Simulation summary

formula; symmetry; case; method; atomic volume [Å³/atom]; measured
GeSi3O8; C2/m; -; PET-MAD-S 1.6 (machine-learned potential); 8.2; -
K3 O12 W4; Im-3m; at p = 12 GPa; PBEsol; 11.8; -
RbYCdN2; P222; +1.2% biaxial strain in the (100) plane; PBEsol; 24.6; -
wurtzite InN; P6₃mc; -; PBE; 16.1; volume 15.39 Å³/atom (diffraction)
In5N2Sb3; R3m; -; PET-OMat-S (machine-learned potential); 27.2; -
zinc-blende ZnTe; -; +1.6% isotropic strain within the (001) plane; PET-OMAD-S (machine-learned potential); 28.4; unstrained ZnTe (F-43m): volume 28.22 Å³/atom (diffraction)
Fe1 Ni1; C2/m; under uniaxial strain of -1.5% in the [010] direction; MEAM (force field); 11.4; unstrained Fe1 Ni1 (P4/mmm): volume 11.49 Å³/atom (diffraction)
Ta2WGe6; C222; -3% uniaxial strain along [100]; MACE-MPA-0 (machine-learned potential); 15.6; -